Calculated properties

Task: estimate the SevenNet-l3i5 (machine-learned potential) result for trigonal Cu2MnN2 (P-3m1) (remark: doubtful: it relaxed to a cell whose proportions differ from the given one's by over 8%).
Answer: cell volume per atom 9.9 A^3/atom

Q: What does DFT-PBE give for rhombohedral Co3InSnS2 (R-3m)?
A: The cell volume per atom is 15.8 A^3/atom.

Q: What does PET-OMAD-S (machine-learned potential) give for rhombohedral LaScBiAlO6 (R3) (-1.2% strain applied along the [1-100] axis)?
A: The cell volume per atom is 13.0 A^3/atom.

Q: What does MACE-MPA-0 (machine-learned potential) give for monoclinic Zr2Ni2Ge3Si (Pm)?
A: The cell volume per atom is 15.8 A^3/atom.

Task: estimate the DFT-r2SCAN result for cubic TiNi2Al (Fm-3m).
Answer: cell volume per atom 12.5 A^3/atom

Task: estimate the DFT-r2SCAN result for orthorhombic GaAlAs2 (Pmn21).
Answer: cell volume per atom 22.8 A^3/atom

Q: What does SevenNet-l3i5 (machine-learned potential) give for monoclinic CuFeV2O7 (C2) (+2.4% (010) biaxial strain)?
A: The cell volume per atom is 12.6 A^3/atom.

Q: What does DFT-PBEsol give for monoclinic TaNbP2 (Pc) (+0.75% (001) biaxial strain)?
A: The cell volume per atom is 15.7 A^3/atom.

Task: estimate the GFN1-xTB (tight binding) result for Pb6SSe3Te2 (Pm) (-3% uniaxial strain along [001]).
Answer: cell volume per atom 26.9 A^3/atom

Task: estimate the SevenNet-l3i5 (machine-learned potential) result for tetragonal Ba2TiSnO6 (P4/mmm) (-2% (001) biaxial strain).
Answer: cell volume per atom 13.6 A^3/atom

Q: What does SevenNet-l3i5 (machine-learned potential) give for cubic SiPb (F-43m)?
A: The cell volume per atom is 32.0 A^3/atom.

Task: estimate the optB88-vdW result for β-sodium disulfide (pressurized to 4 GPa).
Answer: cell volume per atom 20.0 A^3/atom
As measured, NaS (R-3m) at ambient pressure has a volume of 26.23 Å³/atom (diffraction).

Q: What does MACE-MPA-0+D3(BJ) (machine-learned potential) give for trigonal Sn2SSe3 (P3m1)?
A: The cell volume per atom is 25.0 A^3/atom.

Q: What does SevenNet-0 (machine-learned potential) give for rhombohedral LaYSc2O6 (R32) (pressurized to 8 GPa)?
A: The cell volume per atom is 12.5 A^3/atom.

Task: estimate the revPBE+D3 result for orthorhombic Mg2Zn3SeTe4 (Imm2).
Answer: cell volume per atom 28.8 A^3/atom

Task: estimate the DFT-PBEsol result for monoclinic MoCr3O8 (P2/m) (-0.8% strain applied along the [001] axis).
Answer: cell volume per atom 9.8 A^3/atom

Task: estimate the DFT-PBE result for cubic V4Fe2C (Fd-3m).
Answer: cell volume per atom 11.4 A^3/atom

Q: What does DFT-PBEsol give for tetragonal WMoO6 (P4/mmm) (pressurized to 10 GPa)?
A: The cell volume per atom is 13.2 A^3/atom.

Q: What does SevenNet-0 (machine-learned potential) give for monoclinic PtNiGe (Pm)?
A: The cell volume per atom is 14.3 A^3/atom.

Task: estimate the MACE-MPA-0 (machine-learned potential) result for monoclinic Ga3AlO6 (Cm).
Answer: cell volume per atom 10.7 A^3/atom

Q: What does PET-OMat-S (machine-learned potential) give for orthorhombic Mg3ZnO4 (Cmmm)?
A: The cell volume per atom is 9.8 A^3/atom.

Q: What does PET-OMAD-S (machine-learned potential) give for rhombohedral PbCdSe2 (R-3m)?
A: The cell volume per atom is 25.2 A^3/atom.

Task: estimate the SevenNet-0 (machine-learned potential) result for tetragonal MoCrNi2 (P4/mmm).
Answer: cell volume per atom 12.3 A^3/atom

Task: estimate the vdW-DF-cx result for tetragonal HfZrO4 (HZO) (P-4m2).
Answer: cell volume per atom 11.0 A^3/atom